DFT results

When WCuNi2 in I-4m2 is calculated with GGA-PBEsol, the elastic tensor component C13 is 222.9 GPa, the elastic tensor component C33 is 312.4 GPa, the elastic tensor component C44 is 137.1 GPa, the orientationally averaged unscreened plasma frequency is 3.731 eV, the intraband plasma frequency ωp (E ∥ ab) is 4.373 eV and the Drude plasma frequency for light polarized along c is 1.872 eV. When ZnScAsO in P4/nmm, no. 129 is calculated with PET-MAD-S 1.6 (machine-learned potential), the Voigt–Reuss–Hill shear modulus is 22.01 GPa, the Hill Young's modulus EH is 60.73 GPa, the elastic tensor component C11 is 184.8 GPa, the elastic tensor component C12 is 48.70 GPa, the elastic tensor component C13 is 44.34 GPa and the elastic tensor component C33 is 125.8 GPa. When BaLaI5 in C2/c is calculated with HSE06, the ρ is 5.291 g cm⁻³, the average nearest-neighbour interatomic distance is 3.337 angstrom, the unit-cell parameter a is 6.431 angstrom, the b-axis lattice constant is 22.35 angstrom, the c lattice constant is 7.973 angstrom and the conventional-cell β is 94.04 degrees. We ran r²SCAN on HgAg₂GeS₄ in I4̄2m, no. 121 and found that its effective mass of electrons is 0.11 m_e. When Sc₃YC₂Se₂ in P3m1, no. 156 is calculated with GGA-PBEsol, the ρ is 5.016 g cm⁻³, the average nearest-neighbour interatomic distance is 2.466 angstrom, the unit-cell parameter a is 3.531 angstrom, the c lattice constant is 12.44 angstrom and the mean bond length between the Se site and its 6 nearest neighbours is 2.773 angstrom. When Li4SrSb2 in R-3m is calculated with r²SCAN (remark: without LO-TO splitting), the highest optical phonon frequency at Γ is 386 cm-1. We ran r²SCAN on Au₂Pd₃Ca in Cmmm, no. 65 and found that its unit-cell parameter a is 5.391 angstrom, its b-axis lattice constant is 9.347 angstrom, its c lattice constant is 4.512 angstrom, its ρ is 11.00 g cm⁻³, its average nearest-neighbour interatomic distance is 2.781 angstrom and its average distance d_avg from Ca to the 6 nearest atoms is 3.114 angstrom. We ran r²SCAN on RhW in Pmma, no. 51 (-1.2% equibiaxial strain in (010)) and found that its minimum optical phonon frequency ω_min at the Γ point (imaginary modes negative) is 79.86 cm-1. When MgMoSe4 in P2/c is calculated with r²SCAN, the heat of formation is -0.6 eV/atom. We ran HSE06 on HgRbKTe in F4̄3m, no. 216 and found that its ρ is 4.812 g cm⁻³, its average nearest-neighbour interatomic distance is 3.702 angstrom, its unit-cell parameter a is 8.549 angstrom and its mean bond length between the K site and its 8 nearest neighbours is 3.702 angstrom. We ran HSE06 on RuCuAl2 in Cmme and found that its theoretical bandgap energy is 0.0 eV. When Ag₂CaBaP₂ in P3̄m1, no. 164 is calculated with HISS, the theoretical minimum vertical band gap is 1.400 eV and the mh* (harmonic average over directions) is 0.152 m_e. When PtN2 in Pa-3 (+1.6% biaxial strain in the (001) plane) is calculated with r²SCAN, the ρ is 12.87 g cm⁻³, the average nearest-neighbour interatomic distance is 1.639 angstrom, the minimum first-shell coordination distance d_min of N is 1.417 angstrom, the distance from nitrogen to the furthest atom in its first coordination sphere is 1.417 angstrom and the relative change in the (001) interplanar spacing is -0.383 %. We ran LDA on ZnMg₃Se₂Te₂ in Amm2, no. 38 and found that its effective mass of electrons is 0.14 m_e. When MgHgCd₂Te₄ in Pmm2, no. 25 is calculated with HSE06, the minimum optical phonon frequency ω_min at the Γ point (imaginary modes negative) is 27.22 cm-1. We ran r²SCAN on PNO in P4̄, no. 81 (remark: without LO-TO splitting) and found that its highest optical phonon frequency at Γ is 1299 cm-1. We ran GGA-PBEsol on Ba2ZnF6 in P-3m1 (remark: doubtful) and found that its mh* (harmonic average over directions) is 3.084 m_e. We ran RS-DDH on Cd₂Cs₂SSe₂ in C2/m, no. 12 (-1% equibiaxial strain in (100)) and found that its theoretical bandgap energy is 2.9 eV. When Zn₄MgSe₄Te in Cm, no. 8 is calculated with r²SCANh+SOC, the average volume per atom is 25 Å³/atom. When K3SbTe3 in R3m is calculated with LDA, the average volume per atom is 35 Å³/atom. Experimentally, K3SbTe3 (P213) has a volume of 40.09 Å³/atom (diffraction). When GaAlSe3 in Cc (on the lattice of GaAlS3) is calculated with r²SCAN, the ε(0) is 10. When Nb2FePtSn2 in I-42d (+3% biaxial strain in the (100) plane) is calculated with r²SCAN+rVV10, the average volume per atom is 19 Å³/atom. We ran r²SCAN on Zn₃PbS₄ in P4̄3m, no. 215 and found that its heat of formation is -0.7 eV/atom. We ran SG4 on NiSrSeO₆ in P312, no. 149 (remark: without LO-TO splitting) and found that its highest optical phonon frequency at Γ is 698 cm-1. We ran r²SCAN+rVV10 on Cs2Pb2O3 in R-3m and found that its heat of formation is -1.4 eV/atom. When B₃PAsSb in P3m1, no. 156 (-0.75% equibiaxial strain in (0001)) is calculated with r²SCAN, the unit-cell parameter a is 3.416 angstrom, the c lattice constant is 8.474 angstrom, the ρ is 5.043 g cm⁻³, the average nearest-neighbour interatomic distance is 2.041 angstrom, the minimum first-shell coordination distance d_min of P is 1.924 angstrom and the distance from phosphorus to the furthest atom in its first coordination sphere is 2.067 angstrom. We ran GGA-PBEsol on hexagonal lithium peroxide (+1.6% equibiaxial strain in (101̄0)) and found that its strain energy Es is 1.995 meV atom⁻¹ and its average in-plane stress (σxx + σyy)/2 (tensile > 0) is 2.576 GPa. We ran r²SCAN on Al₂PdAg in Fm3̄m, no. 225 and found that its heat of formation is -0.5 eV/atom. When AlHgZnKS₄ in C2, no. 5 is calculated with PET-MAD-S 1.6 (machine-learned potential), the average volume per atom is 24 Å³/atom. When Al₂BiLaO₆ in R3, no. 146 (+2% equibiaxial strain in (0001)) is calculated with r²SCAN, the average volume per atom is 11 Å³/atom. We ran HSE12 on GaCdAsS in R3m, no. 160 (-2% equibiaxial strain in (0001)) and found that its theoretical bandgap energy is 1.8 eV. When MoAs in Cmcm is calculated with revTPSS, the average volume per atom is 16 Å³/atom.